Calculated properties

We ran LC-ωPBE on delta-yttrium sulfide (single point on the r2SCAN geometry) and found that its theoretical band-gap energy is 7.20 eV. When it is measured, the band gap is 2.58 eV (monoclinic). We ran r2SCANh on sillenite Bi12GeO20 (single point on the r2SCAN geometry) and found that its theoretical band-gap energy is 3.60 eV. Experiment gives Bi12GeO20 (I23) an optical gap of 3.0 eV (approximate absorption edge). We ran B3LYP on foordite tin niobate and found that its theoretical band-gap energy is 3.28 eV. When it is measured, the optical gap is 2.33 eV (roughly, with about 2.45 eV in most powders from a flux, at an unstated temperature, by diffuse reflectance). When orthorhombic bismuth sulfide (using the r2SCAN-rVV10 relaxed structure) is calculated with HSE06 with spin-orbit coupling, the theoretical band-gap energy is 1.46 eV. In experiments on it, the band gap is 1.3 eV (orthorhombic). When cerussite (PbCO3) in Pnma is calculated with PBE+D3 (remark: D3 may have made this false), the theoretical band-gap energy is 3.29 eV. Experiment gives PbCO3 (Pnma) a band gap of 4.4 eV. When antifluorite lithium sulfide is calculated with HSE06, the theoretical band-gap energy is 4.34 eV. When AgAuTe4 in P2/c is calculated with PBE0, the theoretical band-gap energy is 0.74 eV. In the lab, AgAuTe4 (P2/c) shows a band gap of 0 eV (metallic, no gap). We ran LAK on NaInO2 in R-3m (on the r2SCAN structure) and found that its theoretical band-gap energy is 2.92 eV. Measurements on it find a band gap of 3.9 eV (rhombohedral delafossite, powder, diffuse reflectance spectroscopy). When rhombohedral rubidium terbium selenide RbTbSe2 in R-3m, #166 (using the r2SCAN-rVV10 relaxed structure) is calculated with G0W0@r2SCAN (remark: 4f levels left out), the theoretical band-gap energy is 3.51 eV. When tetragonal bismuth oxyselenide (Bi2O2Se) in I4/mmm, #139 (single point on the r2SCAN geometry) is calculated with B3LYP, the theoretical band-gap energy is 1.52 eV. When AgIO3 in Pca21 is calculated with LDA, the theoretical band-gap energy is 2.10 eV. In the lab, it shows a band gap of 3.4 eV (approximate value). When marcasite-type OsP2 in Pnnm is calculated with rev-vdW-DF2, the theoretical band-gap energy is 0.76 eV. As measured, it has a band gap of 1.2 eV (powder, 300 K, optical reflectance). We ran HSE06 on β-CdP2 in P43212 and found that its theoretical band-gap energy is 2.15 eV. Experimentally, CdP2 (P43212) has a band gap of 2.02 eV (single crystal, 293 K). We ran HSE06, changed by as much as spin-orbit coupling changes the semilocal one on cubic silver iodide (AgI) in F-43m, #216 (using the r2SCAN-rVV10 relaxed structure) and found that its theoretical band-gap energy is 2.28 eV. When it is measured, the band gap is 2.8 eV (zincblende). When monoclinic SnGeS3 in P21/c, #14 (using the r2SCAN-rVV10 relaxed structure) is calculated with HSE06 with spin-orbit coupling, the theoretical band-gap energy is 2.16 eV. In the lab, SnGeS3 (P21/c) shows a band gap of 2.23 eV. When columbite calcium metaniobate is calculated with AM05, the theoretical band-gap energy is 3.82 eV. When tetragonal red lead (Pb3O4) in P42/mbc, #135 (single point on the r2SCAN geometry) is calculated with r2SCAN0, the theoretical band-gap energy is 3.01 eV. In experiments on it, the band gap is 2.25 eV (red lead). We ran BEEF-vdW on CuV2S4 in Fd-3m and found that its theoretical band-gap energy is 0.00 eV. Measurements on it find a band gap of 0 eV (spinel, a metal, no gap). We ran G0W0@r2SCAN on rhombohedral silver orthoperiodate (Ag5IO6) in R-3c, #167 (single point on the r2SCAN geometry) and found that its theoretical band-gap energy is 1.13 eV. Experimentally, Ag5IO6 (R-3c) has a band gap of 1.4 eV (optical). We ran PBE0 on olivine-type cadmium orthogermanate in Pnma, #62 (single point on the r2SCAN geometry) and found that its theoretical band-gap energy is 3.52 eV. In experiments on Cd2GeO4 (Pnma), the band gap is 3.15 eV (indirect). When stannite copper cadmium tin selenide in I-42m, #121 is calculated with HSE06, the theoretical band-gap energy is 0.69 eV. In experiments on it, the band gap is 0.94 eV (stannite, 300 K, direct, average or recommended value). We ran G0W0@HSE06 on orthorhombic cesium dysprosium zinc telluride CsDyZnTe3 in Cmcm, #63 (using the r2SCAN-rVV10 relaxed structure) (remark: 4f levels left out) and found that its theoretical band-gap energy is 2.82 eV. As measured, CsDyZnTe3 (Cmcm) has a band gap of 2.12 eV (approximate value). We ran HSE06 on monoclinic tungsten trioxide in P21/c, #14 (single point on the r2SCAN geometry) and found that its theoretical band-gap energy is 2.92 eV. Experiment gives WO3 (P21/c) a band gap of 2.7 eV (indirect). We ran r2SCAN0 on monazite-type lanthanum vanadate and found that its theoretical band-gap energy is 6.40 eV. In the lab, LaVO4 (P21/c) shows a band gap of 3.5 eV (monoclinic monazite, powder). We ran HISS on cubic magnesium germanide (single point on the r2SCAN geometry) and found that its theoretical band-gap energy is 0.68 eV. Measurements on it find a band gap of 0.55 eV (cubic). We ran B3LYP on cubic Sc2O3 in Ia-3 and found that its theoretical band-gap energy is 5.93 eV. Experiment gives it a band gap of 6.0 eV (approximate). When trigonal manganese(II) iodide (MnI2) in P-3m1, #164 (r2SCAN+U+rVV10 relaxed structure) is calculated with G0W0@r2SCAN+U, the theoretical band-gap energy is 4.32 eV. Experimentally, MnI2 (P-3m1) has a band gap of 4.4 eV (film, 1 layer, scanning tunnelling microscopy and spectroscopy). We ran B3LYP on nickel orthosilicate spinel and found that its theoretical band-gap energy is 4.72 eV. We ran an optimally tuned hybrid on monoclinic calcium metavanadate (CaV2O6) in C2/m, #12 (single point on the r2SCAN geometry) and found that its theoretical band-gap energy is 5.23 eV. We ran QSGW on zinc-blende BeSe in F-43m (on the r2SCAN structure) and found that its theoretical band-gap energy is 4.72 eV. In experiments on BeSe (F-43m), the band gap is 4.2 eV. When orthorhombic cadmium antimonide (CdSb) in Pbca, #61 (using the r2SCAN-rVV10 relaxed structure) is calculated with G0W0@r2SCAN, the theoretical band-gap energy is 0.48 eV. Measurements on it find a band gap of 0.45 eV (300 K, quoted from Ermanis and Miller). When monoclinic lithium trivanadate (LiV3O8) in P21/m, #11 is calculated with HSE06, the theoretical band-gap energy is 3.03 eV.